Calculated properties

r2SCAN+U predicts that the magnesium vanadium oxide MgVO3 [Pnma, #62] has a calculated band gap of 0.54 eV. r²SCAN predicts that YFe4Al8 [I4/mmm] has a calculated band gap of 0.00 eV. r²SCAN predicts that ordered TiIn0.8Al0.2 [P4/mmm, #123] has a calculated band gap of 0.00 eV. r²SCAN gives Ba2PtB10 [Pbam] a calculated band gap of 0.00 eV. DD-RSH-CAM predicts that Al2SiS [I-42d, #122] has a calculated band gap of 1.85 eV. HSE06 gives Ni(NH3)2C2O4 [C2/c, #15] a calculated band gap of 4.22 eV. r2SCAN+rVV10 gives IrSbS [Pca21, #29] a calculated band gap of 1.25 eV. G0W0 with spin-orbit coupling predicts that PbZrO4 [Cmmm] has a calculated band gap of 2.62 eV. HSE06 predicts that double perovskite Ba2MgWO6 [Fm-3m, #225] has a calculated band gap of 4.34 eV. GW (G₀W₀@HSE06) gives AlTa3O9 [P-6c2] a calculated band gap of 7.17 eV. r²SCAN gives Sr2H2ICl [P4mm, #99] a calculated band gap of 4.24 eV. HSE06 predicts that MgTe [F-43m] has a calculated band gap of 3.27 eV. When MgTe (F-43m) is measured, the band gap is 3.67 eV (2 K). r²SCAN gives ThSn [Fm-3m] a calculated band gap of 0.00 eV. r²SCAN predicts that Sr(H2PO2)2 [C2/c] has a calculated band gap of 6.06 eV. HSE06 predicts that SrSiF6 [R-3m, #166] has a calculated band gap of 10.07 eV. HSE06 gives C20H19O4NS [P1] a calculated band gap of 3.39 eV.